Calculated properties

Within GGA-PBEsol, alpha-NaVO₃ (C2/c) is found to have a mean atomic volume of 14.0 Å3/atom. Measurements on NaVO3 (Cc) find a volume of 13.74 Å³/atom (diffraction).

Within LAK, As substituting for P (site 4 of 5) in TaWMo3P5 (P3m1) (1 in 20) (remark: doubtful: it includes the strain energy of another functional's geometry) is found to have a substitution energy E_sub of 0.94 eV.

Within DFT-LDA, the (001) surface of HfGeO4 (I41/a) (7.8 Å film) (remark: doubtful: it includes the strain energy of another functional's geometry) is found to have an E_surf of 1.54 J/m2.

The (110) surface of diamond cubic Si (Fd-3m) (5.8 Å film, hydrogen-capped) was studied in revTPSS, where its electron affinity χ equals 3.43 eV.

Within GGA-PBEsol, NbMoN₂(112̄0) surface (P6̄m2) (5.9 Å thick film) is found to have an electronic density of states near the Fermi level (within about 0.2 eV) of 0.462 states/eV per atom.

GaAlNAs(112̄0) surface (P3m1) (3.6 Å thick film) was studied in SevenNet-l3i5 (machine-learned potential), where its E_surf equals 0.11 J/m2.

Within GGA-PBE, SnHfGeSiO₈ (P2) is found to have an isotropic shear modulus μ (Hill approximation) of 95.12 GPa, a Hill Young's modulus E_H of 247.8 GPa, a largest normal-mode wavenumber at the simulation cell's Brillouin-zone center of 762.5 cm^-1, an energy of mixing ΔE_mix (reference states: SnGe₂SiO₈ and SnHf₂SiO₈, both in space group P2) of 36.76 meV per atom, a ν_VRH of 0.303 and a longitudinal wave speed c_L in a polycrystal of 6.973 km/s.

Within SevenNet-0 (machine-learned potential), Ni substituting for Cu in Be8Cu2MgCd (P-4m2) (1 in 8) is found to have a substitution energy E_sub of -0.58 eV.

Boron at the carbon position (B_C) in TaC (I4/mmm) (doped at 1 in 16, biaxially strained by -1.6% in the (001) plane) was studied in GGA-PBE, where its substitution energy E_sub equals 0.23 eV.

Within r²SCAN, the (100) surface of Ge3Si2C (Imm2) (9.1 Å film) is found to have an electron affinity χ of 4.84 eV.

Within GGA-PBEsol, a (100) film of TiSi (about 7 Å thick, with Zr for the outermost Ti) is found to have a vacuum work function of 3.60 eV.

Within MACE-MPA-0 (machine-learned potential), tin at the arsenic position (Sn_As) (site 2 of 5) in Al₆As₅Sb (P3m1) (sublattice concentration 1/20) is found to have a substitution energy E_sub of 1.72 eV.